First-principles data

| Compound | Space group | System | Theory | Remark | net magnetization [Bohr magnetons per atom] | lab value |
|---|---|---|---|---|---|---|
| MnCaSi₂O₆ | R3̄ | -2% strain applied along the [112̄0] axis | r2SCAN | - | 0.50 | - |
| Zn₃Ag₃Pd₂CoSc₃ | Imm2 | - | AM05 | - | 0.05 | - |
| AlFe₂ | I4/mmm | - | LDA (VWN) | - | 1.09 | - |
| manganese monogermanide | P6/mmm | fixed MnSn cell | HISS | - | 2.10 | unstrained MnGe (cubic B20 (FeSi type), P213): saturation moment per atom 1 μB (ceramic, high-field magnetisation) |
| Co4Ni | Immm | -1.2% biaxial strain in the (100) plane | LDA | - | 1.38 | - |
| Ni₄Pt₄FeMn | P2/m | - | PBEsol | not the ground state | 0.88 | - |
| Au₃Ti₂Ca | P4/mmm | - | PBEsol | - | 0.22 | - |
| Ga₂TiMg₅ | C222 | - | PBEsol | - | 0.12 | - |
| CuCo₃W₂ | R3̄m | - | HSEsol | - | 1.15 | - |
| SnMnCa | P4/nmm | - | optPBE-vdW | - | 0.00 | - |
| TiCrSi4C6 | Pmm2 | - | r2SCAN | - | 0.17 | - |
| MgTiFe4 | F-43m | - | LDA | doubtful | 0.91 | - |